Simulation summary

RbCsSiO3 (#12)
functional: r2SCAN
m_e*[010]: 0.40 m₀
m_e* at 10° from [10−1]: 0.42 m₀
m_e* at 14° from [101]: 0.43 m₀

barium bismuth oxyborate (BaBiBO4) (#11)
functional: r2SCAN
VB1–VB2 splitting: 0.23 eV

Rb3La2InO6 (C2/m)
functional: r2SCAN shifted to the HSE06 gap
photon energy at which the direct absorption coefficient reaches 1 μm⁻¹: 4.58 eV
calculated onset energy in excess of the band gap E_g: 0.37 eV
photon energy at which the direct absorption coefficient reaches 10 μm⁻¹: 5.13 eV
optical absorption coefficient for vertical transitions at a wavelength of 589 nm: 0.00 per μm
ideal solar conversion efficiency of a 0.5 micron thick PV cell without phonon-assisted absorption: 0.0 %

La2IrPt3Si4 (P-4m2)
functional: r2SCAN
N(E_F): 0.55 per eV per atom

Nb2PtS5 (C2/m)
functional: r2SCAN
lightness in the CIE L*a*b* color space: 65
a* value: -2
CIELAB b* (+ yellow, − blue): -4
chroma in the CIE L*a*b* colour space: 4

MnTlBr3 (#62)
functional: r2SCAN+U+rVV10
energy above the convex hull: 0.0 meV/atom
calculated density: 5.86 g/cc
heat of formation with spin-orbit effects included: -1.121 eV per atom
observed: density = 5.73 g/cm³ (NH4CdCl3 type, 298 K, pycnometry)

NaAuUSe3 (Cmcm)
functional: HSE06
calculated band-gap energy: 1.72 eV

HfCuTlSeS2 (#63)
functional: r2SCAN
VB1–VB2 splitting: 0.36 eV

Al2ZrSi (#63)
functional: r2SCAN
zz component of the Zr electric-field-gradient tensor in its principal axis system: -4.66 ×10²¹ V/m²
EFG asymmetry parameter η at the Zr site: 0.81
magnitude of the Zr quadrupole coupling constant: 19.8 MHz
highest pure quadrupole resonance frequency of zirconium: 5.41 MHz
zz component of the Al electric-field-gradient tensor in its principal axis system: 0.23 ×10²¹ V/m²
EFG asymmetry parameter η at the Al site: 0.72

GaFe14Mn (#65)
functional: r2SCAN
N(E_F): 0.71 per eV per atom

PuAgS2 (#11)
functional: r2SCAN
m_e*[010]: 6.4 m₀
electron effective mass in a direction tilted 14 degrees from the c axis: 6.5 m₀
effective mass of conduction electrons along a direction inclined 14° to the reciprocal lattice vector a*: 21 m₀

Sr6ScAlB6O18 (#148)
functional: HSE06
calculated smallest direct band-gap energy E_g,dir: 6.93 eV
calculated E_g^SOC: 6.90 eV

ZnK2SbH (#11)
functional: r2SCAN+rVV10 shifted to the HSE06 gap
refractive index (589 nm, nearly ⊥ bc plane): 2.54
n (λ = 589 nm, E at 5° to c): 2.69
index of refraction along b at a wavelength of 589 nm: 3.56

BiTiHfAs (#187)
functional: r2SCAN
avg. Bader vol. (Hf): 15.2 Å3
avg. Bader vol. (Ti): 11.5 Å3
avg. Bader vol. (Bi): 32.4 Å3
avg. Bader vol. (As): 25.5 Å3

Ga5ZnAg4 (#12)
functional: r2SCAN
spectral reflectance R(λ) at 450 nm: 68 %
spectral reflectance R(λ) at 550 nm: 77 %
spectral reflectance R(λ) at 633 nm: 79 %
spectral reflectance R(λ) at 650 nm: 79 %

Nb4Ta2Si3C3 (#15)
functional: r2SCAN
maximum ρλ over the transport axes: 19.8 ×10⁻¹⁶ Ω m²

In5Fe2Nb4 (#10)
functional: r2SCAN
E_form: -0.02 eV per atom

Ba3Ru2Sn7 (Cmmm)
functional: r2SCAN
maximum ρλ over the transport axes: 48.7 ×10⁻¹⁶ Ω m²

hafnium disulfide (HfS2) (#11)
functional: HSE06
calculated band-gap energy: 1.96 eV
observed: HfS2 (P-3m1): band gap = 2.0 eV (indirect)

CsScH2P2O8 (#14)
functional: r2SCAN
electron effective mass along a: 11 m₀

SmRb3P2S8 (#4)
functional: r2SCAN+rVV10 shifted to the HSE06 gap
n (λ = 589 nm, E at 38° to c): 2.12
index of refraction along b at a wavelength of 589 nm: 2.16
RI at 589 nm (vibration direction 38° from a): 2.20

LuIrGe (Pnma)
functional: r2SCAN
cell volume per atom: 17.8 Å^3/atom
observed: volume = 17.65 Å³/atom (diffraction)

Rb3TeO4F (#215)
functional: r2SCAN
average electron effective mass: 0.75 m₀

PaCuCsTe3 (#63)
functional: r2SCAN+rVV10
electron effective mass for density of states calculations: 11 m₀
CB effective density of states at 300 K: 9.2e+20 cm⁻³
gap to the next-higher conduction band in the same spin channel: 0.00 eV
hole density-of-states effective mass: 23 m₀
valence-band effective DOS at 300 K: 2.7e+21 cm⁻³
spacing between the uppermost valence band and the next one of like spin: 0.00 eV